## Cu2FeF9 (#164)
r²SCAN+U results
maximum spin moment within an atomic sphere: 3.95 μB

## C20H12F6O4 (#2)
r²SCAN+rVV10 results
ΔEf: -0.4 eV/atom

## K2BeCl4 (#11)
r²SCAN+rVV10 results
mean K Bader volume: 20.8 Å^3
mean Be Bader volume: 1.8 Å^3
mean Cl Bader volume: 33.0 Å^3

## La3Ni8Zn3 (#71)
r2SCAN results
Drude plasma frequency: 2.70 eV
vF,rms: 2.75 ×10⁵ m/s
ρλ: 19.7 ×10⁻¹⁶ Ω m²
lowest Drude plasma frequency: 2.14 eV
largest principal value of ωp: 3.36 eV
ρ × λ (best axis): 13.3 ×10⁻¹⁶ Ω m²

## Y2Cu5Zn5 (#47)
r2SCAN results
L* value: 84
a* value: 3
CIELAB b*: 26
chroma C*: 26

## Ti4Co2Ge5 (#72)
r2SCAN results
average volume per atom: 15 Å^3/atom

## MnHf4(PO4)6 (R-3)
r²SCAN+U results
mean Mn Bader volume: 12.3 Å^3
mean Hf Bader volume: 10.0 Å^3
mean P Bader volume: 2.8 Å^3
mean O Bader volume: 16.7 Å^3

## SrCoO3 (#20)
HSE06 results
computed band gap Eg: 2.2 eV

## Sm2OSeF2 (#176)
r2SCAN results
average QTAIM charge of Sm: 2.18 e
average QTAIM charge of O: -1.38 e
average QTAIM charge of Se: -1.32 e
average QTAIM charge of F: -0.83 e

## NiTiMoO6 (#102)
r²SCAN+U results
Vzz(Ni): 0.76 ×10²¹ V/m²
η of the EFG at Ni: 0.85
Ni quadrupolar coupling constant CQ (absolute value): 2.98 MHz
highest Ni NQR frequency: 1.66 MHz
Vzz(Ti): 0.36 ×10²¹ V/m²
η of the EFG at Ti: 0.06

## RbRuIrAs2 (#119)
r2SCAN results
computed band gap Eg: 0.0 eV

## Dy2Co3Si5 (#72)
r2SCAN results
average volume per atom: 15 Å^3/atom
experiment: Dy2Co3Si5 (C2/c): volume 14.69 Å³/atom (diffraction)

## CsTlAgCl3 (#11)
r²SCAN with spin–orbit coupling results
hole-band spin splitting: 0.00 meV
valence-band spin-splitting constant: 0.00 eV Å
magnitude of the conduction-band spin splitting: 0.00 meV
conduction-band spin-splitting constant α: 0.00 eV Å

## CuMnTiS4 (#74)
r2SCAN results
total magnetic moment per atom: 0.6 μB/atom

## Zr2Pt4Zn3 (#12)
r2SCAN results
electron occupation of the 4d subshell per zirconium atom: 3.3
zirconium 4d band centre (filled states only, Fermi level at zero): -3.35 eV
electron occupation of the 5d subshell per platinum atom: 9.0
platinum 5d band centre (filled states only, Fermi level at zero): -3.96 eV
electron occupation of the 3d subshell per zinc atom: 9.9
zinc 3d band centre (filled states only, Fermi level at zero): -7.82 eV

## Hf6InN (#148)
r2SCAN results
L* value: 76
a* value: 1
CIELAB b*: 4
chroma C*: 4